Calculated properties

We ran HSE06 hybrid DFT on Na3GdMn3O15As3 [P63/m] and found that its calculated minimum direct energy gap is 3.14 eV.

When Li2TlGaO4 [I-42m] is calculated with HSE06 hybrid DFT, the calculated minimum direct energy gap is 2.59 eV, the calculated Eg^SOC is 2.60 eV and the calculated direct band gap with SOC is 2.60 eV.

We ran r2SCAN+U+rVV10 on VCs2I4Br2 [P-1] and found that its calculated minimum direct energy gap is 0.32 eV and its calculated Eg^SOC is 0.09 eV.

We ran HSE06 hybrid DFT on K2Te2O5 [P21/c] and found that its calculated minimum direct energy gap is 4.76 eV, its calculated Eg^SOC is 4.61 eV and its calculated direct band gap with SOC is 4.74 eV.

We ran HSE06 hybrid DFT on CdFe2F6 [P42/mnm] and found that its calculated minimum direct energy gap is 2.56 eV.

When MnCu2GeS4 [I-42m] is calculated with HSE06 hybrid DFT, the calculated minimum direct energy gap is 1.92 eV. In the lab, MnCu2GeS4 (Pmn21) shows an optical gap of 2.21 eV (from a fit that takes the gap as direct, at an unstated temperature, by diffuse reflectance, on a powder).

We ran r2SCAN meta-GGA on Y3Ca3N5 [P-1] and found that its calculated minimum direct energy gap is 0.34 eV.

We ran HSE06 hybrid DFT on YbNaFr2F6 [Fm-3m] and found that its calculated minimum direct energy gap is 6.62 eV.

We ran HSE06 hybrid DFT on Cs2KNbTe4 [I-42m] and found that its calculated minimum direct energy gap is 1.81 eV, its calculated Eg^SOC is 1.65 eV and its calculated direct band gap with SOC is 1.65 eV.

We ran HSE06 hybrid DFT on Zn2SrAs2 [Pnma] and found that its calculated minimum direct energy gap is 1.11 eV and its calculated Eg^SOC is 1.02 eV.

We ran HSE06 hybrid DFT on SrLuCuTe3 [Cmcm] and found that its calculated minimum direct energy gap is 1.52 eV, its calculated Eg^SOC is 0.96 eV and its calculated direct band gap with SOC is 1.31 eV.

We ran HSE06 hybrid DFT on LaCs3Br6 [C2/c] and found that its calculated minimum direct energy gap is 5.36 eV, its calculated Eg^SOC is 5.30 eV and its calculated direct band gap with SOC is 5.30 eV.

We ran HSE06 hybrid DFT on WGaInO6 [P-31c] and found that its calculated minimum direct energy gap is 4.27 eV, its calculated Eg^SOC is 4.07 eV and its calculated direct band gap with SOC is 4.24 eV.

We ran HSE06 hybrid DFT on RbCs3Te2O8 [P-3m1] and found that its calculated minimum direct energy gap is 4.94 eV, its calculated Eg^SOC is 4.93 eV and its calculated direct band gap with SOC is 4.93 eV.

We ran HSE06 hybrid DFT on TlYCl6 [R-3] and found that its calculated minimum direct energy gap is 3.36 eV, its calculated Eg^SOC is 3.25 eV and its calculated direct band gap with SOC is 3.37 eV.

We ran HSE06 hybrid DFT on C22H16CuN10O6 [P-1] and found that its calculated minimum direct energy gap is 3.07 eV.

We ran HSE06 hybrid DFT on KAc(SeO3)2 [R-3] and found that its calculated minimum direct energy gap is 6.02 eV, its calculated Eg^SOC is 5.69 eV and its calculated direct band gap with SOC is 6.02 eV.

When C16H13ClINO [P-1] is calculated with r2SCAN+rVV10, the calculated minimum direct energy gap is 3.00 eV and the calculated Eg^SOC is 2.93 eV.

When C34H32N2O4 [P-1] is calculated with HSE06 hybrid DFT, the calculated minimum direct energy gap is 2.54 eV and the calculated Eg^SOC is 2.54 eV.

When Cd2HgCs3F9 [P-3m1] is calculated with HSE06 hybrid DFT, the calculated minimum direct energy gap is 4.44 eV, the calculated Eg^SOC is 4.03 eV and the calculated direct band gap with SOC is 4.36 eV.

When Rb3Ca2USe6 [C2/m] is calculated with HSE06 hybrid DFT, the calculated minimum direct energy gap is 2.45 eV.

When C6H16F2N4O2 [P1] is calculated with r2SCAN+rVV10, the calculated minimum direct energy gap is 5.56 eV.

When VPaScO6 [C2] is calculated with r2SCAN meta-GGA, the calculated minimum direct energy gap is 0.79 eV and the calculated Eg^SOC is 0.75 eV.

When CrPS4 [C2/m] is calculated with GW (G0W0 from r2SCAN), the calculated minimum direct energy gap is 2.34 eV, the calculated Eg^SOC is 2.34 eV, the renormalisation factor Z at the valence-band maximum is 0.74 and the Z_CBM is 0.75. In experiments on it, the optical gap is 1.4 eV (optical absorption edge).

We ran HSE06 hybrid DFT on Y3AgSiSe7 [P63] and found that its calculated minimum direct energy gap is 2.63 eV and its calculated Eg^SOC is 2.32 eV.

When AgLaCaTe3 [P21/m] is calculated with HSE06 hybrid DFT, the calculated minimum direct energy gap is 1.24 eV, the calculated Eg^SOC is 1.04 eV and the calculated direct band gap with SOC is 1.14 eV.

When InBiO3 [R-3] is calculated with HSE06 hybrid DFT, the calculated minimum direct energy gap is 2.85 eV, the calculated Eg^SOC is 2.68 eV and the calculated direct band gap with SOC is 2.68 eV.

When LiReF6 [R-3] is calculated with HSE06 hybrid DFT, the calculated minimum direct energy gap is 2.00 eV.

When Li4Be3P3O12I [P-43n] is calculated with r2SCAN meta-GGA, the calculated minimum direct energy gap is 6.11 eV and the calculated Eg^SOC is 5.85 eV.

When Ba8As5At [I-4] is calculated with r2SCAN+rVV10, the calculated minimum direct energy gap is 1.34 eV, the calculated Eg^SOC is 1.26 eV and the calculated direct band gap with SOC is 1.26 eV.

We ran HSE06 hybrid DFT on SnSe [Cmcm] and found that its calculated minimum direct energy gap is 1.32 eV, its calculated Eg^SOC is 0.76 eV and its calculated direct band gap with SOC is 1.28 eV. In experiments on SnSe (orthorhombic layered (GeS type), Pnma), the band gap is 0.8 eV (single crystal, 300 K, optical reflectance). In experiments on SnSe (orthorhombic, Pnma), the smallest direct gap is 1.2 eV (300 K).

We ran HSE06 hybrid DFT on brownmillerite GaFeCa2O5 and found that its calculated minimum direct energy gap is 3.34 eV.